Simulation summary

DFT (PBEsol) gives Pt substituting for Cu in PdCu2In (P4/mmm) (1 in 16) a density of states within about 0.4 eV of the Fermi energy of 0.355 states/eV per atom. SOGGA11 gives neutral zinc on the lanthanum site (Zn_La) in tetragonal La2MnZnN (P4/mmm) (supercell of 30 atoms) a density of states within about 0.4 eV of the Fermi energy of 0.758 states/eV per atom, a total spin moment per cell of 0.000 Bohr magnetons and a largest single-site spin moment (m_max) of 2.825 Bohr magnetons. HSE06+D3(BJ) predicts that a substitutional vanadium impurity at the zirconium site in triclinic ZrBr2I2 (P-1) (substituted fraction x = 1/6) (remark: doubtful) has a computed largest eigenvalue gap in the neighborhood of the Fermi level of 1.500 eV. DFT-LDA predicts that a substitutional magnesium impurity at the aluminum site (Mg_Al) (site 2 of 2) in monoclinic Ga2AlN3 (Pm) (substituted fraction x = 1/8) (remark: doubtful: it includes the strain energy of another functional's geometry) has a substitution energy of 3.26 eV. SG4 predicts that a substitutional gold impurity at the silver site (Au_Ag) in monoclinic La3Pt7Ag2 (C2/m) (substituted fraction x = 1/6) has a density of states within about 0.4 eV of the Fermi energy of 0.574 states/eV per atom. r²SCAN+D3(BJ)+SOC predicts that the (100) surface plane of tetragonal VMo (P4/nmm) (12.2 Å thick) (remark: doubtful: it includes the strain energy of another functional's geometry) has a specific surface energy of 3.87 J m⁻². TPSSh predicts that monoclinic PdAgO2 (C2/m) has a computed largest eigenvalue gap in the neighborhood of the Fermi level of 0.973 eV and a computed gap between the highest occupied and lowest unoccupied levels of 0.973 eV. OFR2 gives the (100) surface plane of tetragonal ScTe4 (P4/mcc) (12.6 Å thick) an ionization potential (IP) of 5.15 eV. DD-r²SCANH gives a neutral tellurium-site vacancy (V_Te) (next to 3 Mg and 1 Zn) in trigonal MgZn2Se2Te (P3m1) (supercell of 48 atoms) a computed largest eigenvalue gap in the neighborhood of the Fermi level of 1.626 eV and a computed gap between the highest occupied and lowest unoccupied levels of 1.626 eV. PET-OMat-S (machine-learned potential) predicts that Zr3N2 (R3m) (remark: doubtful: the cell is unstable against strain in DFT) has a B_0 of 165 GPa. r2SCAN meta-GGA gives the (100) surface of MgPt5Al2 (I4/mmm) (4.0 Å film) an electron work function of 4.66 eV. r²SCAN+D3(BJ)-ATM predicts that a substitutional phosphorus impurity at the sulfur site (P_S) in trigonal CsAu3S2 (P-3m1) (substituted fraction x = 1/12) (remark: doubtful: it relaxed to a cell whose proportions differ from the given one's by over 8%) has a total spin moment per cell of 1 Bohr magnetons and a largest single-site spin moment (m_max) of 0.289 Bohr magnetons. HSE06 hybrid DFT predicts that a substitutional vanadium impurity at the molybdenum site in powellite (calcium molybdate) (substituted fraction x = 1/8) has a computed largest eigenvalue gap in the neighborhood of the Fermi level of 3.838 eV, a computed gap between the highest occupied and lowest unoccupied levels of 0.640 eV, a total spin moment per cell of 1 Bohr magnetons and a largest single-site spin moment (m_max) of 0.251 Bohr magnetons. Experimentally, undoped CaMoO4 (I41/a) has a band gap of 4.76 eV (single crystal, optical absorption edge). HSEsol gives a substitutional niobium impurity at the platinum site (Nb_Pt) in L12 VPt3 (substituted fraction x = 1/24) (remark: doubtful) a total spin moment per cell of 13.13 Bohr magnetons. HSE06 hybrid DFT gives the (100) surface plane of tetragonal ZrNi2Al5 (I4/mmm) (10.0 Å thick) a density of states within about 0.2 eV of the Fermi energy of 0.302 states/eV per atom. DFT (PBEsol) gives the (100) surface of TlFeSe2 (C2/m) (10.3 Å film) (remark: not the ground state; doubtful) a specific surface energy of 0.23 J m⁻². DFT-LDA predicts that tetragonal HfZrPt2Pd4 (P4/mmm) has a density of states within about 0.4 eV of the Fermi energy of 0.468 states/eV per atom. r2SCAN meta-GGA predicts that the (001) surface plane of orthorhombic WPt3 (Pmmn) (9.7 Å thick) has a specific surface energy of 1.98 J m⁻². HISS+SOC predicts that the (100) surface plane of tetragonal BeZnSn2As4 (I-4) (14.3 Å thick) has a computed bandgap of 1.65 eV. DFT (PBEsol) predicts that a substitutional zirconium impurity at the hafnium site (Zr_Hf) in rhombohedral Hf6O (R-3) (substituted fraction x = 1/24) has a density of states within about 0.4 eV of the Fermi energy of 0.598 states/eV per atom. HSE12s gives a substitutional lead impurity at the aluminum site (Pb_Al) (site 1 of 3) in rhombohedral Mg5Al9 (R-3m) (substituted fraction x = 1/36) a density of states within about 0.4 eV of the Fermi energy of 0.369 states/eV per atom. HSE06+D3(BJ) predicts that O substituting for Se in 2H-NbSe2 (P63/mmc) (1 in 16) (remark: doubtful: the cells may differ in a second way, such as a distortion that only some of them made, so their differences needn't come from the stated change) has a density of states within about 0.4 eV of the Fermi energy of 0.500 states/eV per atom. DFT (PBEsol) predicts that a neutral Zn vacancy (site 4 of 5) in La2Zn7Ga (P-4m2) (30-atom cell, from the pure elements) has an energy of formation of 1.33 eV. HSE06 hybrid DFT predicts that a substitutional indium impurity at the zinc site (In_Zn) (site 1 of 3) in rhombohedral Cd5Zn3Se6Te2 (R3m) (substituted fraction x = 1/9) (remark: doubtful) has a total spin moment per cell of 0.500 Bohr magnetons and a largest single-site spin moment (m_max) of 0.091 Bohr magnetons.